Task: estimate the DFT (PBE) result for BaSrTi2O6 [R3m] (-1.6% biaxial strain in the (0001) plane).
Answer: V/N 12.6 Å^3/atom

Task: estimate the DFT-LDA result for LiNbO3 [P4/mbm].
Answer: V/N 11.0 Å^3/atom
Measurements on LiNbO3 (R3c) find a volume of 10.61 Å³/atom (293 K, diffraction).

Task: estimate the DFT-LDA result for MoWTa2Si8 [Cmm2].
Answer: V/N 13.6 Å^3/atom

Task: estimate the TPSS result for NiPd5Ge3 [Amm2] (-1.6% isotropic strain within the (001) plane).
Answer: V/N 14.3 Å^3/atom

Task: estimate the vdW-DF-C09 result for β′-AgMg.
Answer: V/N 17.8 Å^3/atom
Measurements on it find a volume of 18.16 Å³/atom (diffraction).

Task: estimate the DFT (r2SCAN) result for L10 CuNi.
Answer: V/N 10.9 Å^3/atom

Q: What does PET-OMat-S (machine-learned potential) give for TiCrCN [Cm] (uniaxial [010] strain of +3.6%)?
A: The V/N is 9.5 Å^3/atom.

Task: estimate the WC result for PbTi2Ba3O9 [Cmmm].
Answer: V/N 13.7 Å^3/atom